Simulation summary

Within PBEsol, trigonal MgSiNSb (P3m1) is found to have an E_form of -0.4 eV/atom.
Within PBE, tetragonal GaYN2 (P-4m2) is found to have a lowest optical phonon frequency at Γ (imaginary shown as negative) of 159.7 1/cm and an average electronic part of the relative permittivity of 7.133.
orthorhombic LiAgF2 (Pmn21) was studied in PBE+D3, where its mean atomic volume equals 13 Å³/atom.
La4O4SSe (P2/m) was studied in SevenNet-0 (machine-learned potential), where its E_form equals -3.2 eV/atom.
Within PBE, trigonal TaSiCSn (P3m1) (remark: doubtful: it includes the strain energy of another functional's geometry) is found to have an E_form of 0.6 eV/atom.
Within PBEsol, NbMoN2 (P-6) is found to have a volumetric mass density of 8.286 g/cc, a nearest-neighbor distance averaged over all atoms of 2.038 Å, a unit-cell parameter a of 5.122 Å and a unit cell dimension c of 5.737 Å.
hexagonal IrRhCu6 (P-6m2) ((0001)-plane biaxial strain: +2.4%) was studied in PBEsol, where its D(E) averaged from about 0.2 eV below to about 0.2 eV above EF equals 0.941 states/eV per atom and its direction-averaged in-plane stress σip (positive for tension) equals 7.633 GPa.
Within PBE, CsRb (P4/mmm) (+2% biaxial strain in the (100) plane) is found to have a D(E) averaged from about 0.2 eV below to about 0.2 eV above EF of 0.993 states/eV per atom, a mean carrier speed at the Fermi energy of 4.625 10⁵ m/s, a strain energy of 1.450 meV per atom and a direction-averaged in-plane stress σip (positive for tension) of 0.101 GPa.
Within PBEsol+U, monoclinic TiSiO4 (C2) (remark: doubtful) is found to have an orientationally averaged effective hole mass (harmonic average) of 1.706 m₀.
Within MACE-MPA-0 (machine-learned potential), tetragonal BaSc2HfO6 (P4/mmm) (remark: without LO-TO splitting) is found to have an ω_max(Γ) of 848 1/cm.
orthorhombic Zn2HgTe3 (Imm2) was studied in PET-OMat-S (machine-learned potential) (remark: without LO-TO splitting), where its ω_max(Γ) equals 169 1/cm.
Measurements on unstrained GaAs (F-43m) find a band gap of 1.4 eV (300 K). Within PW91, GaAs (P63mc) (on the lattice of GaP) is found to have a calculated minimum direct energy gap of 1.040 eV.
Within r2SCAN+rVV10, monoclinic Co3NiSi8 (C2/m) is found to have a mean atomic volume of 13 Å³/atom.
monoclinic ScGa3O6 (Cm) was studied in MACE-MPA-0+D3(BJ) (machine-learned potential), where its mean atomic volume equals 11 Å³/atom.
Experiment gives TiO2 (P42/mnm) a volume of 10.38 Å³/atom (diffraction). Within rigid-ion Morse (force field), hexagonal TiO2 (P6222) is found to have a mean atomic volume of 19 Å³/atom.
rhombohedral Fe3PtNi3 (R3m) ((0001)-plane biaxial strain: +1.2%) was studied in PET-OMat-S (machine-learned potential), where its strain energy equals 3.304 meV per atom and its direction-averaged in-plane stress σip (positive for tension) equals 3.542 GPa.